Tl2H2I3Br in Fmm2
functional: r2SCAN
V/N: 32.8 Å³ per atom

Cd2STe in P-4m2, +3.6% uniaxial strain along [100]
functional: r2SCAN
V/N: 30.3 Å³ per atom

TaZr₃N in Pm-3m
functional: PET-OMAD-S (machine-learned potential)
V/N: 17.6 Å³ per atom

B2 RuV in Pm-3m
functional: PBEsol
V/N: 13.1 Å³ per atom
lab value: volume = 13.50 Å³/atom (diffraction)

Cu₄AgLa in F-43m
functional: r2SCAN+SOC
V/N: 15.9 Å³ per atom

Zn₅MgS₄Se₂ in P3m1, +1% (0001) biaxial strain
functional: r2SCAN
V/N: 21.4 Å³ per atom

V3Si2 in P4/mbm
functional: r2SCAN
V/N: 13.0 Å³ per atom

Al₃NiRu₂ in P4/mmm
functional: r2SCAN
V/N: 12.8 Å³ per atom

HgZnPd₂Pt₈ in I4/mmm
functional: MACE-MPA-0 (machine-learned potential)
V/N: 15.8 Å³ per atom

In₂Ir₂B in Immm, under 1.5 GPa pressure
functional: HSE12
V/N: 15.6 Å³ per atom

RhTeS₂ in C2/m
functional: r2SCAN
V/N: 21.2 Å³ per atom

Mn2AlGe in I4mm, +2% uniaxial strain along [110]
functional: LDA
V/N: 12.9 Å³ per atom